compound	space group	case	method	remark	result	measured
BaAg₂SnSe₄	I222	neutral Ag antisite on the Sn site, supercell of 32 atoms	r²SCAN	doubtful: the moment doesn't fit the electron count, so bands are partly filled on this k-mesh	net spin magnetic moment per cell 0.523 μB; largest atomic spin magnetic moment 0.075 μB	-
BaPbSn2F8	-	sheet	HSE03	-	ionisation energy 6.6 eV	-
Hf₃CN₂	C2/c	F substituting for N (site 1 of 2), 1 of 12 replaced	SevenNet-l3i5 (machine-learned potential)	-	energy of substitution 0.2 eV	-
Cd2Zn3S5	R3m	(11-20) surface, 4.0 Å film	PBE	-	average nearest-neighbor distance 2.332 Å; slab thickness d between the centres of the outermost atoms 2.582 Å; shortest interatomic distance 2.262 Å	-
ordered ZrSn₀.₅Ge₀.₅O₄	Immm	-	LDA	-	average nearest-neighbor distance around Ge (CN = 6) 1.923 Å	-
ScAsSe₂Te	R3m	-	PBE+D3(BJ)	-	a-axis lattice constant 3.873 Å; unit-cell parameter c 27.76 Å	-
RbAu₃Se₂	P3̄m1	Sb substituting for Se, 25% Sb substitution	PBEsol	-	calculated widest gap in the density of states around E_F 0.468 eV; calculated occupied-unoccupied gap 0.000 eV	-
B1 sodium fluoride	-	(001) slab, 6.8-Å-thick slab	LDA	-	average nearest-neighbor distance 2.245 Å; slab thickness d between the centres of the outermost atoms 4.510 Å; shortest interatomic distance 2.241 Å	-
alpha-aluminum	-	-	PBE	-	Hill-averaged Poisson ratio 0.317; speed of sound (longitudinal, polycrystalline) 6.671 km/s; polycrystalline shear wave velocity 3.454 km/s; Debye temperature (elastic) 452.1 K	Poisson's ratio = 0.34 (face-centered cubic), longitudinal speed of sound = 6.42 km/s (298 K, rolled), transverse speed of sound = 3.1 km/s (torsion wave in bar), Debye temperature = 385 K (calorimetric, Debye fit near T = 0.3 theta)
ordered Ta₀.₄Nb₀.₆N	P6̄m2	neutral vacancy on the Nb sublattice (site 2 of 2), supercell of 40 atoms	PBEsol	-	average nearest-neighbor outward relaxation at the defect site 0.077 Å; maximum host-atom displacement 0.156 Å	-
alpha-lithium oxide	-	-	PBEsol+D3(BJ)	-	volume 8 A^3/atom	volume = 8.22 Å³/atom (diffraction)
rhombohedral graphite (C)	R-3m	sheet, 4 layers	LDA	doubtful	vacuum work function 4.5 eV	C (graphene monolayer, P63/mmc): work function = 4.4 eV (monolayer, UPS)
MgCdZnTe₃	P3m1	(112̄0) slab, 4.5-Å-thick slab	PBE	-	EA 3.3 eV	-
TaNb₂CN₂	Immm	(001) slab, 18.9-Å-thick slab	PBE	doubtful	DOS within ~0.2 eV of E_F 0.442 states/eV per atom	-
Zr₂PdNiSn₂	R3m	neutral Sn antisite on the Ni site, 24-atom cell, μ_i = μ_i(pure element)	PBEsol	-	E_f 4.2 eV	-
AgRu	P6̄m2	(112̄0) slab, 8.1-Å-thick slab	PBEsol	-	DOS within ~0.2 eV of E_F 1.029 states/eV per atom	-
Pd6Au3In2Bi	Fmmm	-	PBEsol	-	a-axis lattice constant 5.955 Å; b-axis length 5.958 Å; unit-cell parameter c 22.74 Å	-
zinc-blende gallium phosphide	F4̄3m	neutral vacancy on the P sublattice, supercell of 32 atoms	PBE	doubtful	net spin magnetic moment per cell 0.001 μB; largest atomic spin magnetic moment 0.000 μB	-
TiMoCo2Si2	Pmn21	(100) surface, 3.6 Å film	PBE	-	γ_surf 2.6 J/m2	-
CoNiGe₂Si₂	R3m	(112̄0) slab, 3.9-Å-thick slab	PBEsol	-	γ_surf 1.4 J/m2	-
LuAl₃	P6₃/mmc	-	r²SCAN	-	a-axis lattice constant 6.119 Å; unit-cell parameter c 4.543 Å; D_calc 5.770 g/cm^3; average nearest-neighbor distance 2.810 Å; shortest interatomic distance 2.749 Å	-
RuB2-type osmium diboride	-	-	PET-OMAD-S (machine-learned potential)	-	volume 9 A^3/atom	volume = 9.18 Å³/atom (diffraction)
Bi2Te3	R-3m	sheet, 2 layers	LDA	-	calculated energy gap 0.5 eV	Bi2Te3 (rhombohedral tetradymite, R-3m): band gap = 0.14 eV (film, 10 layers, 300 K, ARPES)
HfSnSi₂O₈	Cmm2	neutral vacancy on the O sublattice (site 4 of 4), 24-atom cell, μ_i = μ_i(pure element)	MACE-MPA-0 (machine-learned potential)	-	E_f 5.7 eV	-
Si3GeSn2	Imm2	(100) surface, 8.2 Å film, hydrogen-capped	r²SCAN	-	calculated energy gap 1.1 eV	-
germanium telluride	-	(100) slab, ~12 Å thick	PBEsol	-	ionisation energy 4.1 eV	-
1T-iridium ditelluride	-	(101̄0) slab, 10.2-Å-thick slab	PBE	-	γ_surf 0.7 J/m2	-
SrAg₂Au₃	Cmmm	-	PBE	-	average nearest-neighbor distance around Au (CN = 6) 2.863 Å	-
RuIr	P-6m2	(11-20) surface, 6.8 Å film	SevenNet-0 (machine-learned potential)	-	γ_surf 3.1 J/m2	-
Pb₇S₆Se	C2/m	-	r2SCAN+rVV10	-	formation energy -0.7 eV/atom	-
ordered PbSe₀.₆Te₀.₄	C2/m	(100) slab, 12.7-Å-thick slab	vdW-DF	-	EA 3.8 eV	-
ordered Mg₀.₆Zn₀.₄O	Immm	(001) slab, 7.5-Å-thick slab	PBE0@PBE	-	EA 2.5 eV	-